Computed values

Q: What does optPBE-vdW give for CuAl4 in R-3m?
A: The volume per atom is 15.6 Å³ per atom.

Task: estimate the LDA result for GeSi3 in R3m.
Answer: volume per atom 20.4 Å³ per atom

Task: estimate the r²SCAN+D3(BJ)-ATM result for VRuPtAu in Pmmm (+3% biaxial strain parallel to (100)) (remark: doubtful).
Answer: volume per atom 15.2 Å³ per atom

Experiment gives unstrained HfB2 (P6/mmm) a volume of 9.90 Å³/atom (diffraction).
Q: What does TPSS give for hexagonal HfB2 (uniaxial strain ∥ [11-20]: -1.5%)?
A: The volume per atom is 9.7 Å³ per atom.

Q: What does BEEF-vdW give for CoPtSi4 in P4/mmm (at 6 GPa)?
A: The volume per atom is 14.0 Å³ per atom.

Task: estimate the PBEsol result for wurtzite BeTe (-0.75% biaxial strain parallel to (11-20)).
Answer: volume per atom 21.8 Å³ per atom

Task: estimate the HSE06 result for CaPdAg4 in F-43m (-1% biaxial strain in the (111) plane).
Answer: volume per atom 19.5 Å³ per atom

Measurements on SbAsO4 (P21/m) find a volume of 14.65 Å³/atom (diffraction).
Task: estimate the r²SCAN+rVV10 result for SbAsO4 in I41/a.
Answer: volume per atom 12.0 Å³ per atom

In experiments on ScN (Fm-3m), the volume is 10.94 Å³/atom (diffraction).
Q: What does r²SCAN give for zinc-blende ScN in F-43m?
A: The volume per atom is 14.5 Å³ per atom.

Q: What does PBEsol give for ZnIn2TiO6 in R3?
A: The volume per atom is 11.5 Å³ per atom.

Q: What does HSE06 give for Ge2STe in Cm (-0.5% biaxial strain parallel to (001))?
A: The volume per atom is 24.4 Å³ per atom.

Task: estimate the r²SCAN result for Ba2ScNaO4 in P4/mmm.
Answer: volume per atom 18.7 Å³ per atom

Q: What does HSE12 give for TiIr2Ga in Fm-3m?
A: The volume per atom is 14.2 Å³ per atom.

Q: What does HSE06 give for KNa2AsO4 in I-42m?
A: The volume per atom is 15.3 Å³ per atom.

Task: estimate the PET-MAD-S 1.6 (machine-learned potential) result for BaPbWO6 in P312.
Answer: volume per atom 16.5 Å³ per atom

Q: What does OFR2 give for RuRhGaGe in F-43m?
A: The volume per atom is 13.5 Å³ per atom.